VSnS4 (Cmmm), on the lattice of NbSnS4 | PBEsol | average DOS within approximately ±0.2 eV of the Fermi level: 0.546 states/eV per atom | near-EF spin polarization: 80.11 % | largest single-site spin moment (m_max): 1.131 μ_B
trigonal ruthenium cobalt nickel silicide (RuCoNiSi6) (P3m1) | PET-OMat-S (machine-learned potential) | heat of formation: -0.37 eV per atom
W3MoO12 (Pmm2), +1.6% biaxial strain in the (001) plane | PET-MAD-S 1.6 (machine-learned potential) (remark: without LO-TO splitting) | highest Γ-point phonon frequency: 967 cm⁻¹
zinc-blende aluminum antimonide, +2.4% biaxial strain in the (111) plane, other dimensions held | HSE06@PBE | calculated direct gap Eg,dir: 1.661 eV [experimental value: unstrained AlSb (zincblende, F-43m): smallest direct gap = 2.4 eV]
trigonal WMoSe3Te (P3m1), -2.25% uniaxial strain along [11-20] | GW (G0W0@PBE) (remark: doubtful) | calculated band gap: 1.02 eV
NbNiSi (P4222) | PBE | cell volume per atom: 15.6 A^3/atom
orthorhombic niobium tungsten sulfide (NbW3S8) (Imm2), -1% biaxial strain in the (010) plane | r2SCAN+D3(BJ) | maximum distance from S to its first-shell neighbors: 2.446 Å | lattice strain Δd/d0 of the (010) planes: 0.328 %
K2Ag2GeSe4 (Fddd) | PBE | unit cell dimension a: 6.713 Å | b: 14.13 Å | lattice parameter c: 22.16 Å | mass density: 4.313 g/cm³ | average nearest-neighbor distance: 2.655 Å [experimental value: a = 6.613, b = 13.776, c = 21.822 Å (on the paper's own axes); K2Ag2GeSe4 (orthorhombic): density = 4.56 g/cm³ (X-ray density)]